First-principles data

Task: estimate the r²SCAN result for vacancy-ordered double perovskite Cs$_2$SnCl$_6$.
Answer: bulk modulus 12 GPa

Task: estimate the GFN1-xTB (tight binding) result for beta-CuBr (P6$_3$mc).
Answer: bulk modulus 50 GPa
When CuBr (F-43m) is measured, the bulk modulus is 36.6 GPa (powder, high-pressure neutron diffraction).

Q: What does PET-OMat-S (machine-learned potential) give for BiTiAl2O6 (R3)?
A: The bulk modulus is 162 GPa.

Q: What does PBE+SOC give for rock-salt CsF (Fm-3m)?
A: The bulk modulus is 25 GPa.
Measurements on it find a bulk modulus of 25 GPa (295 K, average of room-temperature measurements in Landolt-Börnstein).

Task: estimate the MACE-MPA-0 (machine-learned potential) result for the scandium lanthanum oxide ScLaO$_3$ (C2/c).
Answer: bulk modulus 140 GPa

Task: estimate the vdW-DF2 result for the rubidium potassium calcium fluoride RbKCa$_2$F$_6$ (Fm$\bar{3}$m).
Answer: bulk modulus 51 GPa

Task: estimate the MACE-MPA-0 (machine-learned potential) result for CsBaClI$_2$ (P4/mmm).
Answer: bulk modulus 12 GPa

Task: estimate the GGA-PBEsol result for HfMoN2 (P-6m2).
Answer: bulk modulus 315 GPa

Q: What does r²SCAN give for the copper indium scandium oxide Cu$_2$InScO$_4$ (P$\bar{3}$m1)?
A: The bulk modulus is 145 GPa.

Task: estimate the PET-OMat-S (machine-learned potential) result for PtHg (P4/mmm).
Answer: bulk modulus 142 GPa

Q: What does GGA-PBEsol give for the calcium tin sulfide CaSnS$_2$ (Cmmm)?
A: The bulk modulus is 61 GPa.

Task: estimate the r2SCAN+SOC result for C15 ZrZn2 (Fd-3m).
Answer: bulk modulus 114 GPa

Task: estimate the SevenNet-l3i5 (machine-learned potential) result for the indium lithium oxide InLiO (P4/mmm).
Answer: bulk modulus 85 GPa

Q: What does MACE-MPA-0 (machine-learned potential) give for the Fe-Ag compound FeAg (P4/mmm) (lattice parameters set to FePt values)?
A: The bulk modulus is 189 GPa.

Q: What does rigid-ion Morse (force field) give for BaGe2O5 (P-1)?
A: The bulk modulus is 100 GPa.

Task: estimate the GGA-PBE result for Ga$_2$PAs (P3m1) (lattice parameters set to In$_2$PAs values).
Answer: bulk modulus 18 GPa

Task: estimate the PET-OMat-S (machine-learned potential) result for Ga$_3$PAs$_2$ (I$\bar{4}$m2).
Answer: bulk modulus 64 GPa

Q: What does GGA-PBE give for Cu$_2$SiO$_3$ (Cmc2$_1$)?
A: The bulk modulus is 55 GPa.

Task: estimate the PET-OMat-S (machine-learned potential) result for TiTaRu2 (P4/mmm).
Answer: bulk modulus 225 GPa

Task: estimate the revPBE result for hexagonal CdTe.
Answer: bulk modulus 32 GPa
As measured, CdTe (zincblende, F-43m) has a bulk modulus of 42 GPa (powder, high-pressure XRD).

Task: estimate the SevenNet-0 (machine-learned potential) result for HfSnSi2O8 (I-4).
Answer: bulk modulus 211 GPa

Task: estimate the MACE-MPA-0 (machine-learned potential) result for VMnZn6 (P4/mmm).
Answer: bulk modulus 104 GPa

Q: What does PET-OMat-S (machine-learned potential) give for the potassium vanadium selenide KVSe$_2$ (R3m)?
A: The bulk modulus is 42 GPa.

Q: What does EAM (force field) give for the Co-Ag-Cu compound CoAgCu$_3$ (I4mm)?
A: The bulk modulus is 115 GPa.

Task: estimate the GGA-PBE result for Al$_2$PAs (P$\bar{4}$m2).
Answer: bulk modulus 74 GPa

Task: estimate the PET-OMat-S (machine-learned potential) result for TaWCN (P$\bar{6}$).
Answer: bulk modulus 310 GPa

Q: What does MACE-MPA-0+D3(BJ) (machine-learned potential) give for the magnesium zinc scandium oxide MgZnSc$_4$O$_8$ (F$\bar{4}$3m)?
A: The bulk modulus is 159 GPa.

Task: estimate the MACE-MPA-0 (machine-learned potential) result for the Pb-Ga compound Pb$_2$Ga (I4/mmm).
Answer: bulk modulus 41 GPa

Task: estimate the PET-OMAD-S (machine-learned potential) result for the lanthanum cadmium germanide La$_2$CdGe (Amm2).
Answer: bulk modulus 53 GPa

Q: What does optB88-vdW give for epsilon-InSe (P$\bar{6}$m2)?
A: The bulk modulus is 26 GPa.
Experimentally, InSe (3-layer polytype, R3m) has a bulk modulus of 35 GPa (ultrasonic measurement).

Task: estimate the GGA-PBEsol result for wurtzite CdO (P6$_3$mc).
Answer: bulk modulus 103 GPa
Experiment gives CdO (Fm-3m) a bulk modulus of 147 GPa (powder, high-pressure X-ray diffraction).

Task: estimate the PET-OMat-S (machine-learned potential) result for Hg2Mg2S3Se (P3m1).
Answer: bulk modulus 50 GPa